Simulation summary

Task: estimate the r2SCAN+D3(BJ)-ATM result for Li3Zr3PdPt2Ga3 (space group Imm2).
Answer: volume 16 Å³/atom

Task: estimate the revTPSS result for VMn2 (space group I4/mmm).
Answer: volume 11 Å³/atom

Q: What does DFT-r2SCAN give for TaNb2Au6Ga3 (space group Cmmm)?
A: The volume is 17 Å³/atom.

Q: What does DFT-PBEsol give for ZrV2 (space group I4/mmm)?
A: The volume is 16 Å³/atom.
As measured, ZrV2 (Fd-3m) has a volume of 17.01 Å³/atom (diffraction).